When MoTiSTe3 (P3m1, no. 156) is calculated with DFT-LDA, the enthalpy of formation is -0.62 eV/atom. When BaCaF4 (R-3m) (+1% biaxial strain in the (0001) plane) is calculated with DFT (PBE), the cell length a is 4.253 Å, the unit-cell parameter c is 40.31 Å, the volumetric mass density is 3.998 g/cm3, the mean nearest-neighbor separation is 2.454 Å, the shortest F–X distance (X in the first shell) is 2.272 Å and the first-shell F bond distance (max.) is 3.177 Å. We ran CHGNet 0.3.0 (machine-learned potential) on MoTi2ZrN4 (R3m, no. 160) (3 GPa) and found that its volume per atom is 10.3 Å3/atom. When GeBiSb3S7 (P3m1, no. 156) is calculated with r2SCAN+rVV10, the enthalpy of formation is -0.33 eV/atom. We ran DFT (PBEsol) on B1 aluminium arsenide and found that its volume per atom is 18.1 Å3/atom. When AlAs (F-43m) is measured, the volume is 22.67 Å³/atom (diffraction). When OsNbLi2O6 (R3, no. 146) (-1.2% isotropic strain within the (0001) plane) is calculated with PBE+rVV10L, the density of states within about 0.2 eV of the Fermi energy is 0.602 states/eV per atom. When Pd2Ni2GeSi3 (Pm) (-1.5% uniaxial strain along [001]) is calculated with DFT (PBE), the volume per atom is 14.0 Å3/atom. When CSi3 (R3m, no. 160) is calculated with DFT (PBEsol), the volume per atom is 14.4 Å3/atom. We ran DFT (PBEsol) on Nb3Zr3C4 (P3m1, no. 156) and found that its volume per atom is 14.2 Å3/atom. We ran DFT (PBE) on PtTaSe2Te2 (P2/m, no. 10) and found that its density of states within about 0.2 eV of the Fermi energy is 0.600 states/eV per atom. We ran DFT (PBE) on Cs2HfWCl6 (P-3m1) and found that its electron effective mass is 0.12 mₑ. We ran DFT (PBE) on TiNbBa2O6 (P4/mmm, no. 123) and found that its volume per atom is 13.8 Å3/atom. When a 2D slab of TiMnCl6 (under an in-plane biaxial strain of +1.2%) is calculated with DFT (PBE), the ionisation energy is 6.32 eV. We ran DFT-LDA on a sheet of SnGeSe2 and found that its lowest optical phonon frequency at Γ (imaginary shown as negative) is 62.98 cm-1. When baddeleyite-type titanium(IV) oxide (under biaxial strain of -1.5% in the (010) plane, other dimensions fixed) is calculated with HSE03, the calculated electronic band gap is 3.33 eV. As measured, unstrained TiO2 (tetragonal) has a band gap of 3.05 eV. We ran DFT-LDA on Y2ScLaO6 (R3, no. 146) and found that its enthalpy of formation is -3.79 eV/atom. When Ga6AlN7 (C2/m) (+1% biaxial strain in the (100) plane, other dimensions held) is calculated with HSE06@PBE, the calculated minimum direct energy gap is 1.909 eV. We ran DFT (PBEsol) on HgNdMgNa (F-43m, no. 216) (remark: not the ground state) and found that its lowest optical phonon frequency at Γ (imaginary shown as negative) is 68.67 cm-1. We ran DFT (PBEsol) on W3SeO12 (Pmm2, no. 25) and found that its electron effective mass is 0.67 mₑ. We ran DFT (PBEsol) on Ta3NiSi4 (Pm) (remark: doubtful: the average over energy may be far from the value at the Fermi level itself, and can even change the other way) and found that its density of states within about 0.2 eV of the Fermi energy is 0.439 states/eV per atom. We ran DFT (PBEsol) on PtWTa2Si4 (Pm, no. 6) (+0.75% [010] uniaxial strain) and found that its density of states within about 0.2 eV of the Fermi energy is 0.589 states/eV per atom. We ran PET-MAD-S 1.6 (machine-learned potential) on Nb3Hf3CN5 (P2/m, no. 10) (remark: without LO-TO splitting) and found that its highest optical phonon frequency at Γ is 646 cm-1. When Al6As5Sb (P3m1, no. 156) (-0.5% isotropic strain within the (0001) plane) is calculated with PET-MAD-S 1.6 (machine-learned potential), the E_strain is 0.585 meV/atom and the mean in-plane stress σ_∥ (positive = tensile) is -0.756 GPa. We ran DFT (PBE) on Rb2PdC2 (P-3m1) (-0.75% biaxial strain in the (0001) plane) and found that its cell length a is 5.415 Å, its unit-cell parameter c is 5.300 Å, its volumetric mass density is 3.719 g/cm3, its mean nearest-neighbor separation is 2.181 Å, its shortest C–X distance (X in the first shell) is 1.273 Å and its first-shell C bond distance (max.) is 1.273 Å. As measured, unstrained Rb2PdC2 (P-3m1) has a = 5.358, c = 5.289 Å (diffraction). We ran SevenNet-l3i5 (machine-learned potential) on SnTi3 (Pm-3m, no. 221) and found that its volume per atom is 18.1 Å3/atom. When rhombohedral bismuth iron oxide (under biaxial strain of +3% in the (0001) plane, other dimensions fixed) is calculated with MS2, the calculated electronic band gap is 0.00 eV. We ran DFT (PBEsol) on ZnGeN2 (zinc germanium dinitride) (R3m, no. 160) (15 GPa) (remark: doubtful) and found that its shortest N–X distance (X in the first shell) is 1.752 Å. We ran DFT (PBEsol) on VZrHfN3 (Imm2, no. 44) and found that its calculated electronic band gap is 0.00 eV. When MnNbO4 (Cmmm) is calculated with SCAN (remark: not the ground state), the largest atomic spin magnetic moment is 3.644 Bohr magnetons. When Nb2TiZrN4 (C2/m, no. 12) (+2% [100] uniaxial strain) is calculated with DFT (PBEsol), the density of states within about 0.2 eV of the Fermi energy is 0.367 states/eV per atom. We ran GFN1-xTB (tight binding) on AlGa3In4N8 (Pm, no. 6) and found that its lowest optical phonon frequency at Γ (imaginary shown as negative) is 51.69 cm-1. When ZnNiGe2O6 (C2/c, no. 15) is calculated with PBE+U, the volume per atom is 11.5 Å3/atom.